Formula; Space group; Functional; Result; experiment
FeRh4Pt5; Pmmm; DFT-r2SCAN; "sizes of spin moments (with spin-orbit coupling, Fe) 3.38 μB; net spin moment (with spin-orbit coupling) 4.77 μB per formula unit"; -
tetragonal Ti₂BaAs₂O; P4/mmm, #123; DFT-r2SCAN; "mean Bader charge (Ba) 1.38 e; mean Bader charge (Ti) 1.55 e; mean Bader charge (As) -1.55 e; mean Bader charge (O) -1.39 e"; -
trigonal YPbLiF₆; P-31c, #163; DFT-HSE06; "calculated least direct gap 6.82 eV; calculated band gap with spin-orbit coupling 6.17 eV; calculated least direct gap with spin-orbit coupling 6.19 eV"; -
orthorhombic NaK₅O₂Cl₂; Amm2, #38; r2SCAN+rVV10; distance to the next valence band 0.00 eV; -
monoclinic C₁₂H₈O₄; C2/c, #15; r2SCAN+rVV10; volume 9.1 Å³/atom; volume = 9.71 Å³/atom (diffraction)
LiBi3O4At2; Amm2; DFT-r2SCAN; "hole mass (along b) 0.42 m_e; hole mass (along a) 0.50 m_e"; -
KAgHfTe3; P21/m; r2SCAN+rVV10; "band centre from the valence band top (filled shells, Te 5s) -11.24 eV; electrons per atom (filled shells, Te 5p) 4.7; band centre from the valence band top (filled shells, Te 5p) -2.70 eV"; -
tetragonal GaZnCu₂S₄; I-42m, #121; DFT-r2SCAN; "electrons per atom (filled shells, Cu 3d) 9.6; band centre from the Fermi level (filled shells, Cu 3d) -2.03 eV; electrons per atom (filled shells, Zn 3d) 10; band centre from the Fermi level (filled shells, Zn 3d) -6.81 eV; electrons per atom (filled shells, Ga 4s) 1.0; band centre from the Fermi level (filled shells, Ga 4s) -8.36 eV"; -
NaPb; I41/acd; DFT-r2SCAN; "gap slope with pressure -41.4 meV/GPa; calculated gap slope with log volume 0.73 eV; calculated least direct gap slope with log volume 1.02 eV; hydrostatic bulk modulus 17.7 GPa"; -
tetragonal BiCu₄Sr₂As₃; P-4m2, #115; DFT-r2SCAN; "interband ε2 (0.5 eV) 45; interband ε2 (0.75 eV) 23; interband ε2 (1 eV) 13; interband ε2 (1.25 eV) 8.2; interband ε2 (1.5 eV) 5.5; interband ε2 (2 eV) 4.6"; -
monoclinic C₈H₅FeNO₂S; P2₁/m, #11; r2SCAN+rVV10; "electrons per atom (filled shells, N 2p) 3.8; band centre from the valence band top (filled shells, N 2p) -4.24 eV; electrons per atom (filled shells, H 1s) 0.7; band centre from the valence band top (filled shells, H 1s) -6.98 eV; electrons per atom (filled shells, Fe 3d) 6.7; band centre from the valence band top (filled shells, Fe 3d) -2.34 eV"; -
cubic TlLiFr₂F₆; Fm-3m, #225; DFT-r2SCAN; "energy above hull 22 meV/atom; density 7.24 g/cm³; formation energy with spin-orbit coupling -2.611 eV/atom"; -
orthorhombic potassium tetrachlorozincate; Pna2₁, #33; r2SCAN+rVV10; "nearest neighbours (Zn–Cl) 2.23 Å; nearest neighbours (K–Cl) 3.08 Å"; -
Ba2CaPt9; R-3m; DFT-r2SCAN; volume 19.8 Å³/atom; -
orthorhombic Cu₃Pt₂Y; Imm2, #44; DFT-r2SCAN; "nearest neighbours (Cu–Cu) 2.41 Å; nearest neighbours (Pt–Cu) 2.55 Å; nearest neighbours (Y–Pt) 2.93 Å"; -
orthorhombic Lu₂PbSe₄; Pnma, #62; r2SCAN+rVV10 shifted to the HSE06 gap; "calculated onset above band gap 0.58 eV; onset of direct absorption at 10 per μm 3.24 eV; direct absorption at 589 nm 0.00 per μm; efficiency of an ideal solar cell 0.5 μm thick by direct absorption 4.7 %"; -